## La4NiPt3Si4 in No. 5
PBEsol results
remark: without LO-TO splitting
highest zone-center phonon frequency: 341 cm⁻¹

## Mg4TaNbN6 in No. 8
r²SCAN results
remark: without LO-TO splitting
highest zone-center phonon frequency: 852 cm⁻¹

## MgH2 in Pnma
r²SCAN results
remark: without LO-TO splitting
highest zone-center phonon frequency: 1305 cm⁻¹

## NaCl-type InP, -1.5% uniaxial strain along [111]
PET-OMat-S (machine-learned potential) results
remark: without LO-TO splitting
highest zone-center phonon frequency: 138 cm⁻¹
measured: unstrained InP (zinc blende (B3), F-43m): highest zone-centre phonon = 306.9 cm⁻¹ (confocal micro-Raman)

## Ag3As11 in Cm
MACE-MPA-0 (machine-learned potential) results
remark: without LO-TO splitting
highest zone-center phonon frequency: 238 cm⁻¹

## Co2IrSi3 in No. 123, on the lattice of Ru2IrSi3
HSE06 results
remark: without LO-TO splitting
highest zone-center phonon frequency: 360 cm⁻¹

## Ga5N2P2As in Imm2
r²SCAN results
remark: without LO-TO splitting
highest zone-center phonon frequency: 514 cm⁻¹

## Mg2NbPd3 in No. 123
PBEsol results
remark: without LO-TO splitting
highest zone-center phonon frequency: 293 cm⁻¹